Computed values

[HSE06+D3] C26H8Br2F14N2O4 (space group P-1): volume per atom = 11.6 Å³/atom; vs experimental value: volume = 11.57 Å³/atom (100 K, diffraction)
[PET-OMat-S (machine-learned potential)] NaCdI3 (space group R-3): volume per atom = 38.3 Å³/atom
[GGA-PBEsol] Cd2Mg6S5Te3 (space group P3m1), +0.5% biaxial strain in the (0001) plane: volume per atom = 26.8 Å³/atom
[PET-OMAD-S (machine-learned potential)] V2MgCaO7 (space group C2, #5): volume per atom = 13.2 Å³/atom; vs experimental value: V2MgCaO7 (P21/c): volume = 12.36 Å³/atom (diffraction)
[GGA-PBEsol] Ru2SiGe (space group P-3m1, #164): volume per atom = 13.0 Å³/atom
[TPSS] W7Mo (space group P4/mmm, #123): volume per atom = 15.7 Å³/atom
[GGA-PBEsol] Cu6Ba3SiGe2 (space group C2/m, #12), +2.25% biaxial strain in the (001) plane: volume per atom = 21.9 Å³/atom
[MACE-MPA-0 (machine-learned potential)] Zn3SeTe2 (space group C222, #21): volume per atom = 24.9 Å³/atom
[r²SCAN+rVV10] TaTi2SiC4 (space group P3m1), -1.5% biaxial strain in the (10-10) plane: volume per atom = 12.4 Å³/atom
[GGA-PBEsol] AuSbSn (space group R-3m, #166): volume per atom = 25.6 Å³/atom
[r²SCAN+D3(BJ)-ATM] orthoenstatite-type MgGeO3, -1.5% biaxial strain in the (001) plane: volume per atom = 11.0 Å³/atom; vs experimental value: unstrained MgGeO3 (C2/c): volume = 10.88 Å³/atom (293 K, diffraction)
[r²SCAN] CeCs2Cl6 (space group Fm-3m, #225): volume per atom = 34.1 Å³/atom; vs experimental value: CeCs2Cl6 (P-3m1): volume = 32.48 Å³/atom (diffraction)
[r²SCAN+D4] C4H4N8 (space group P2_1/c, #14), at 0.5 GPa: volume per atom = 9.9 Å³/atom; vs experimental value: C4H4N8 (P21/c) at ambient pressure: volume = 10.18 Å³/atom (100 K, diffraction)
[MACE-MPA-0 (machine-learned potential)] ZrCd6O8 (space group Fm-3m, #225), at 2 GPa: volume per atom = 14.3 Å³/atom
[PET-OMat-S+D3(BJ) (machine-learned potential)] chalcopyrite GaAgSe2: volume per atom = 24.7 Å³/atom; vs experimental value: volume = 24.26 Å³/atom (diffraction)
[GGA-PBEsol] CoRh2Si (space group I4/mmm, #139): volume per atom = 12.3 Å³/atom
[GGA-PBEsol] SrCu4CS (space group P-6m2, #187): volume per atom = 16.7 Å³/atom
[HISS] PdBaSb2 (space group Cmcm, #63): volume per atom = 27.9 Å³/atom
[GGA-PBEsol] Al7Cu2Ni5 (space group Cmmm, #65): volume per atom = 12.0 Å³/atom
[GFN1-xTB (tight binding)] CdNb8 (space group I4/mmm, #139): volume per atom = 18.9 Å³/atom
[GGA-PBEsol] V2Ag2MgBaO8 (space group P-3, #147): volume per atom = 13.3 Å³/atom
[GGA-PBEsol] Mg2HgS3 (space group P3m1, #156): volume per atom = 23.5 Å³/atom
[r²SCAN] Co10Cu2MoW3 (space group P4/mmm, #123), at 2.5 GPa: volume per atom = 11.5 Å³/atom
[HSE06+D3] SrCl2 (space group R-3m): volume per atom = 30.7 Å³/atom; vs experimental value: SrCl2 (Fm-3m): volume = 28.23 Å³/atom (diffraction)
[r²SCAN] Ga2Au2C3 (space group R3m, #160): volume per atom = 14.2 Å³/atom
[r²SCAN+SOC] Tl2WBr6 (space group Fm-3m), -3% biaxial strain in the (111) plane: volume per atom = 29.6 Å³/atom
[GGA-PBEsol] Ga2Ni3Mn (space group P-3m1, #164), spins parallel: volume per atom = 11.7 Å³/atom
[SevenNet-l3i5 (machine-learned potential)] perovskite-type Mn4C, +3.6% uniaxial strain along [001]: volume per atom = 11.3 Å³/atom
[HSE] BaKP (space group F-43m, #216): volume per atom = 37.0 Å³/atom
[GGA-PBEsol] Cs2LiScCl6 (space group Fm-3m): volume per atom = 26.1 Å³/atom; vs experimental value: Cs2LiScCl6 (R-3m): volume = 27.66 Å³/atom (diffraction)
[r²SCAN] VLaGeN (space group P4/nmm, #129): volume per atom = 16.9 Å³/atom
[HSE06+D3] C6H8N8O8 (space group C2/m, #12), at 4.5 GPa: volume per atom = 8.3 Å³/atom; vs experimental value: C6H8N8O8 (C2/m) at ambient pressure: volume = 9.69 Å³/atom (294 K, diffraction)